First-principles data

We ran MACE-MPA-0 (machine-learned potential) on TaVO4 (Pmc21) and found that its volume is 12.8 Å³ per atom.
We ran hybrid DFT (HSE06) on Pb2HgSnTe4 (P2/m) and found that its density of states within about 0.2 eV of the Fermi level is 0.140 states/eV per atom.
We ran BEEF-vdW on Co5Cu3 (R-3m) and found that its density of states within about 0.2 eV of the Fermi level is 1.078 states/eV per atom, its spin polarisation near the Fermi level is -74.66 % and its largest spin moment on one atom is 1.637 μB.
When Rb3KCu2Sb2 (Pm) (-1.2% uniaxial strain along [100]) is calculated with DFT (PBEsol) (remark: doubtful), the hole mass (harmonic mean over directions) is 1.888 m_e.
We ran DFT (LDA) on Sc4PtCo2Ga (R-3m) and found that its calculated band gap is 0.00 eV.
When Ge3S2Te4 (P3m1) (+1% biaxial strain in the (0001) plane) is calculated with rev-vdW-DF2, the calculated band gap is 0.00 eV.
We ran B3LYP on CuBr3 (R-3m) and found that its calculated band gap is 0.78 eV.
We ran DFT (PBEsol) on ε-FeSi (at 8 GPa) and found that its volume is 10.4 Å³ per atom.
We ran DFT (r2SCAN) on LaCoNb2O7Br (P4/mmm) and found that its density is 5.348 g/cm³, its mean distance to the nearest neighbour is 2.054 Å, its lattice constant a is 3.888 Å, its lattice constant c is 11.83 Å and its mean distance from the Co site to its 2 nearest neighbours is 1.875 Å.
We ran TASK on SrHfPb2O6 (F-43m) and found that its mean electron mass is 0.38 electron masses.
When Ti6IrNi (Pm-3) is calculated with SevenNet-l3i5 (machine-learned potential), the longitudinal speed of sound in a polycrystal is 5.322 km/s, the transverse speed of sound in a polycrystal is 2.310 km/s and the elastic Debye temperature is 311.5 K.
We ran DFT (r2SCAN) on Pd4Al (I4/m) (on the lattice of Ni4Al) and found that its mean distance to the nearest neighbour is 2.462 Å and its mean distance from the Pd site to its 12 nearest neighbours is 2.488 Å.
When KO (Cmce) (+1.5% uniaxial strain along [100]) is calculated with hybrid DFT (HSE06), the volume is 19.3 Å³ per atom. Experiment gives unstrained KO (Cmce) a volume of 19.10 Å³/atom (diffraction).
We ran MACE-MPA-0+D3(BJ) (machine-learned potential) on CaPbP2O8 (C2/c) and found that its volume is 13.5 Å³ per atom.
We ran HSEsol+SOC on HfRh4In2Si (P4/mmm) and found that its volume is 15.2 Å³ per atom.
We ran hybrid DFT (HSE06) on In8GaSi (P1) and found that its calculated band gap is 0.00 eV.
We ran DFT (PBEsol) on Mg2Fe3Ga (R-3m) and found that its density of states within about 0.2 eV of the Fermi level is 0.909 states/eV per atom, its spin polarisation near the Fermi level is -42.57 %, its largest spin moment on one atom is 2.054 μB, its magnetocrystalline anisotropy (positive for an easy axis) is -0.174 meV/atom, its magnetocrystalline anisotropy per volume (positive for an easy axis) is -1.986 MJ/m³ and its orbital moment of the most magnetic element is 0.048 μB.
We ran PET-OMat-S (machine-learned potential) on LiNi2IO6 (R3) and found that its elastic constant C44 is 43.71 GPa, its Poisson's ratio (Hill average) is 0.264, its longitudinal speed of sound in a polycrystal is 5.745 km/s, its transverse speed of sound in a polycrystal is 3.253 km/s and its elastic Debye temperature is 486.1 K.
When K3BiAs6Se12 (P-3) (-1% uniaxial strain along [1-100]) is calculated with DFT (r2SCAN), the mean transverse strain is 0.323 %.
We ran DFT (PBEsol) on MgFeSn2O6 (R3) and found that its volume is 11.5 Å³ per atom.
When MgAu2Al (Fm-3m) is calculated with DFT (r2SCAN), the energy of formation is -0.50 eV per atom.
When A15-type V3Ge (+3% uniaxial strain along [110], other dimensions held) is calculated with hybrid DFT (HSE06), the density of states within about 0.2 eV of the Fermi level is 0.905 states/eV per atom.
When FeNb2S6 (Cm) (+0.8% uniaxial strain along [010]) is calculated with r2SCAN+rVV10, the calculated band gap is 1.24 eV.
We ran DFT (r2SCAN) on Sn3SeTe2 (P-3m1) (-1% uniaxial strain along [0001]) and found that its mean transverse strain is 0.318 %.